{"compound": "L12 Fe3Ga", "method": "PBEsol", "D(E) averaged from about 0.2 eV below to about 0.2 eV above E_F [states/eV per atom]": 0.517, "⟨v_F⟩ [10⁵ m/s]": 2.614, "spin polarisation near the Fermi level [%]": -10.69, "maximum spin magnetic moment on a single atom [μ_B]": 2.303, "observed": "Fe3Ga (Fm-3m): ordered moment = 1.7 μB (for Fe)"}
{"compound": "LiIn", "space_group": "Pm-3m", "system": "(110) surface, 18.9 Å film", "method": "optB86b-vdW", "D(E) averaged from about 0.2 eV below to about 0.2 eV above E_F [states/eV per atom]": 0.341}
{"compound": "(11-20) Si2CGe surface", "space_group": "P3m1", "system": "5.1 Å thick", "method": "WC", "D(E) averaged from about 0.2 eV below to about 0.2 eV above E_F [states/eV per atom]": 0.531}
{"compound": "(010) ordered WGe0.5Si1.5 surface", "space_group": "Cmmm", "system": "7.9 Å thick", "method": "PBEsol", "D(E) averaged from about 0.2 eV below to about 0.2 eV above E_F [states/eV per atom]": 0.583}
{"compound": "PtPdS4", "space_group": "P2/m", "method": "PBE", "D(E) averaged from about 0.2 eV below to about 0.2 eV above E_F [states/eV per atom]": 0.221}
{"compound": "ordered CuTe0.5Se0.5", "space_group": "P-6m2", "method": "r2SCAN+SOC", "D(E) averaged from about 0.2 eV below to about 0.2 eV above E_F [states/eV per atom]": 0.549}
{"compound": "titanium disulphide", "space_group": "P-3m1", "system": "nanosheet, N = 5 layers", "method": "LDA", "D(E) averaged from about 0.2 eV below to about 0.2 eV above E_F [states/eV per atom]": 0.209}
{"compound": "PtAu", "space_group": "P4/mmm", "method": "PBEsol", "D(E) averaged from about 0.2 eV below to about 0.2 eV above E_F [states/eV per atom]": 0.841, "⟨v_F⟩ [10⁵ m/s]": 4.730}
{"compound": "germanium(IV) selenide", "space_group": "P-3m1", "system": "nanosheet, N = 2 layers", "method": "PBE+D3(BJ)", "D(E) averaged from about 0.2 eV below to about 0.2 eV above E_F [states/eV per atom]": 0.254}
{"compound": "(100) TaMo surface", "space_group": "Cmmm", "system": "11.2 Å thick", "method": "PBEsol", "D(E) averaged from about 0.2 eV below to about 0.2 eV above E_F [states/eV per atom]": 1.166}
{"compound": "(001) HfNbO4 surface", "space_group": "P21/c", "system": "5.3 Å thick", "method": "LDA", "D(E) averaged from about 0.2 eV below to about 0.2 eV above E_F [states/eV per atom]": 0.432}
{"compound": "NbWCN", "space_group": "P3m1", "system": "(11-20) surface, 7.3 Å film", "method": "LDA", "D(E) averaged from about 0.2 eV below to about 0.2 eV above E_F [states/eV per atom]": 0.571}